Calculated properties

monoclinic ZrMoSn$_2$S$_8$ (#12) by PET-MAD-S 1.6 (machine-learned potential) => isotropic shear modulus μ (Hill approximation) 25.14 GPa, modulus of elasticity (Hill average) 62.09 GPa, ν$_H$ 0.235, aggregate compressional wave velocity V$_P$ 4.236 km/s, transverse wave speed c$_T$ in a polycrystalline solid 2.493 km/s, Debye temperature from elastic constants 288.0 K
Ba2Ag2S2Se (C2/m), +3% biaxial strain in the (001) plane, other dimensions held by DFT (r2SCAN) (remark: without LO-TO splitting) => highest-frequency Γ mode without LO–TO splitting 198 cm-1
triclinic Cu$_4$Zn$_2$Si$_2$Se$_5$S$_3$ (#1), +6.75% shear strain between [001] and [100] by DFT (r2SCAN) => mean distance to the closest neighbouring atom 2.251 Å, minimum distance from Cu to its nearest neighbors 2.254 Å, longest Cu bond length in the first coordination shell 2.447 Å
monoclinic CsRbLi$_3$Br$_5$ (#8) by DFT (r2SCAN) (remark: without LO-TO splitting) => highest-frequency Γ mode without LO–TO splitting 343 cm-1
tetragonal barium indium oxide (Ba$_2$In$_2$O$_5$) (#121) by r2SCAN+D3(BJ) => enthalpy of formation -2.29 eV per atom
orthorhombic HfZr$_2$ScGa$_4$Sb$_4$ (#44) by rSCAN => electronic density of states near the Fermi level (within about 0.4 eV) 0.551 states/eV per atom
anatase TiO2 (I41/amd), +0.75% uniaxial strain along [100] by GFN1-xTB (tight binding) => mean atomic volume 10.2 A^3/atom [observed: unstrained TiO2 (I41/amd): volume = 12.01 Å³/atom (diffraction)]
rhombohedral ZnAlAsSe (#160) by PET-OMat-S (machine-learned potential) => mean atomic volume 23.6 A^3/atom
tetragonal AgAu$_3$Al$_4$ (#107) by optB88-vdW (remark: doubtful: it includes the strain energy of another functional's geometry) => enthalpy of formation -0.32 eV per atom
tetragonal Li2RbBN2 (I4/mmm) by DFT-PBEsol => K$_0$ 57 GPa
trigonal Sn$_2$P$_2$Te$_5$ (#164) by r2SCAN+rVV10+SOC => enthalpy of formation 0.03 eV per atom
monoclinic methane (CH$_4$) (#15), at 2 GPa by HSE06+D3 => lowest Γ-point phonon frequency excluding acoustic modes (imaginary reported as negative) 97.03 cm-1
orthorhombic Ir$_2$RhAg (#25) by hybrid DFT (HSE06) (remark: doubtful: it includes the strain energy of another functional's geometry) => enthalpy of formation 0.29 eV per atom
rhombohedral Ga$_2$Al$_2$BAs$_5$ (#160), +1% biaxial strain in the (10-10) plane by rev-vdW-DF2 (remark: doubtful: the gap is so narrow that the bands may be crossed or inverted) => calculated band gap 0.12 eV
tetragonal Sc$_2$CS (#122) by DFT (r2SCAN) => lowest Γ-point phonon frequency excluding acoustic modes (imaginary reported as negative) 113.5 cm-1, average ε$_∞$ 9.757, static refractive index n(0) averaged over directions 3.123
tetragonal Li$_2$InGaSe$_4$ (#82), at 4.5 GPa by SCAN+rVV10 => mean atomic volume 22.1 A^3/atom